1. HfNi3B2 [P6222]: r2SCAN mean atomic volume 10.2 Å3/atom
2. FeBe3 [Pmmn, No. 59]: PBEsol mean atomic volume 8.0 Å3/atom
3. Cs4Rb2Np2O9 [R-3m]: r2SCAN magnetic moment per atom 0.00 μ_B/atom
4. Li2MgMn3O8 [R-3m, No. 166]: r²SCAN+U mean atomic volume 9.8 Å3/atom
5. CsAgCl2 [C2/c, No. 15]: r²SCAN+rVV10 E_form -1.49 eV per atom
6. MoSi2-type Zr2Pd [I4/mmm]: r2SCAN mean atomic volume 20.0 Å3/atom; vs lab value: volume = 19.87 Å³/atom (diffraction)
7. LuNi [P6_3/mmc, No. 194]: PBE E_form -0.39 eV per atom; vs lab value: LuNi (Pnma): formation enthalpy = -94.59 kJ/mol (powder, high-temperature direct synthesis calorimetry)
8. LiCaBi [Pnma, No. 62]: HSE06 magnetic moment per atom 0.00 μ_B/atom